Task: estimate the vdW-DF result for Ni₇Re (space group P6̄m2, No. 187).
Answer: theoretical energy band gap 0.00 eV

Task: estimate the PBEsol+DMFT result for NiCoP (space group P4/nmm, No. 129).
Answer: largest persistent d-electron local moment in the paramagnet 0.079 μB, largest equal-time local magnetic moment of any d shell 1.382 μB and quasiparticle mass enhancement 1.308

Q: What does SevenNet-0 (machine-learned potential) give for Hf3Si4C7 (space group R3m)?
A: The bulk elastic modulus is 192 GPa.

Task: estimate the MEAM (force field) result for Co₇Ti₃ (space group C2/m, No. 12) (at 5 GPa).
Answer: average volume per atom 11.6 A^3/atom

Task: estimate the r2SCAN result for Cu₂USi₂ (space group P4/nmm, No. 129) (+3% biaxial strain in the (100) plane).
Answer: average DOS within approximately ±0.2 eV of the Fermi level 0.694 states/eV per atom, electron spin polarization in an energy window around EF 54.87 % and largest single-site spin moment (m_max) 2.368 μB
Measurements on unstrained Cu2USi2 (I4/mmm) find an ordered moment of 2 μB (for U, neutron powder diffraction).

Task: estimate the r2SCAN result for Pt₁₈Fe₄CrV (space group I4/mmm, No. 139) (-0.8% biaxial strain in the (001) plane) (remark: not the ground state).
Answer: average DOS within approximately ±0.4 eV of the Fermi level 0.798 states/eV per atom, electron spin polarization in an energy window around EF -1.88 %, largest single-site spin moment (m_max) 3.608 μB, E_strained − E_unstrained 1.873 meV per atom and average in-plane stress (σxx + σyy)/2 (tensile > 0) -2.664 GPa

Q: What does PBEsol give for InNi₂Ti₂ (space group P4/mbm, No. 127)?
A: The average DOS within approximately ±0.2 eV of the Fermi level is 0.645 states/eV per atom.

Task: estimate the PBEsol+DMFT result for Ga₂ZnIr₂Co₂Fe (space group Fmm2, No. 42).
Answer: largest persistent d-electron local moment in the paramagnet 2.711 μB and largest equal-time local magnetic moment of any d shell 2.890 μB

Q: What does TM give for NbRh7 (space group Fm-3m)?
A: The average DOS within approximately ±0.2 eV of the Fermi level is 1.037 states/eV per atom.

Q: What does LDA give for Al₃NiOs₂U₃ (space group P6̄2m, No. 189)?
A: The net spin moment is 0.39 Bohr magnetons per atom.

Task: estimate the PET-OMat-S (machine-learned potential) result for Pd₄TaW (space group P4/mmm, No. 123).
Answer: E_form -0.21 eV/atom

Task: estimate the r2SCAN result for murchisite (Cr₅S₆) (remark: not the ground state).
Answer: net spin moment 1.64 Bohr magnetons per atom
When it is measured, the saturation moment per atom is 0.05 μB (ordered NiAs type, maximum value, in ferrimagnetic state above 158 K).

Task: estimate the TM result for thortveitite-type In₂Ge₂O₇ (-3.6% biaxial strain in the (100) plane) (remark: doubtful: the cell may not be fully relaxed).
Answer: E_strained − E_unstrained 20.91 meV per atom and average in-plane stress (σxx + σyy)/2 (tensile > 0) -5.741 GPa

Task: estimate the PET-OMat-S (machine-learned potential) result for Au₉MnNb₂ (space group P4/mmm, No. 123).
Answer: average volume per atom 18.0 A^3/atom

Q: What does LDA give for C₂CdN₂Se₂ (space group P2₁/c, No. 14) (remark: doubtful: it includes the strain energy of another functional's geometry)?
A: The E_form is 0.32 eV/atom.

Q: What does MACE-MPA-0 (machine-learned potential) give for MgSn3Se3Te (space group Pmm2)?
A: The average volume per atom is 27.6 A^3/atom.

Task: estimate the GW (G0W0 from PBEsol) result for B₂PAs (space group R3m, No. 160) (-2.4% biaxial strain in the (10-10) plane).
Answer: theoretical energy band gap 1.41 eV

Task: estimate the SevenNet-l3i5 (machine-learned potential) result for CoGdGe₃ (space group I4mm, No. 107).
Answer: average volume per atom 18.2 A^3/atom

Q: What does r2SCAN give for GaAl₄NP₄ (space group Imm2, No. 44) (+1% uniaxial strain along [001])?
A: The electron effective mass is 0.24 m_e.

Q: What does PBEsol give for ScKTe₂ (space group P6₃/mmc, No. 194)?
A: The elastic modulus C13 is 19.74 GPa, the elastic modulus C33 is 56.95 GPa, the elastic modulus C44 is 19.89 GPa, the Poisson's ratio (Hill) is 0.255, the polycrystalline longitudinal sound velocity is 3.612 km s⁻¹ and the transverse elastic wave velocity in the polycrystal is 2.073 km s⁻¹.

Task: estimate the TASK result for Sb₄SSe₃Te₂ (space group R3m, No. 160) (-2% biaxial strain in the (0001) plane).
Answer: theoretical energy band gap 0.67 eV

Q: What does v2-sregTM give for W₂CrCN₂ (space group I4/mmm, No. 139)?
A: The average DOS within approximately ±0.2 eV of the Fermi level is 0.606 states/eV per atom.

Task: estimate the PET-MAD-S 1.6 (machine-learned potential) result for InSc₅N₆ (space group P4/mmm, No. 123).
Answer: Hill-averaged shear modulus GH 149.1 GPa, Hill Young's modulus EH 356.3 GPa, elastic modulus C11 408.9 GPa, elastic modulus C12 73.84 GPa, elastic modulus C13 106.1 GPa and elastic modulus C33 361.4 GPa

Q: What does SCAN give for Hf7NbC2N2 (space group Pmm2)?
A: The theoretical energy band gap is 0.00 eV.